Calculated properties

| crystal | space group | theory | cell volume per atom [Å³/atom] | observed |
|---|---|---|---|---|
| hexagonal Al<sub>3</sub>Zr<sub>5</sub>O | P6<sub>3</sub>/mcm | DFT (r2SCAN) | 18.3 | - |
| Sb | P4132 | DFT (PBE) | 30.7 | Sb (R-3m): volume 30.21 Å³/atom (299 K, diffraction) |
| NaBF4 | Pmn21 | hybrid DFT (HSE06) | 12.7 | NaBF4 (Cmcm): volume 12.11 Å³/atom (diffraction) |
| trigonal BiAgRb<sub>2</sub>I<sub>6</sub> | P-3m1 | r2SCAN+rVV10 | 41.8 | - |
| YCu2O4 | I41/a | DFT (r2SCAN) | 10.8 | - |
| cubic PdTlF<sub>3</sub> | Pm-3m | DFT (r2SCAN) | 16.3 | - |
| CdAuF7 | P-1 | DFT (r2SCAN) | 12.9 | - |
| rhombohedral CrMn<sub>2</sub>I<sub>7</sub> | R-3m | r2SCAN+rVV10 | 36.1 | - |
| cubic NiO<sub>2</sub> | Pa-3 | r2SCAN+rVV10 | 8.8 | - |
| monoclinic CrF<sub>4</sub> | C2 | r2SCAN+U | 20.0 | CrF4 (C2/c): volume 12.42 Å³/atom (diffraction) |
| LaTb3O6 | R3 | DFT (r2SCAN) | 15.4 | - |
| hexagonal BeCo<sub>3</sub>ScB | P6/mmm | DFT (PBE) | 10.9 | - |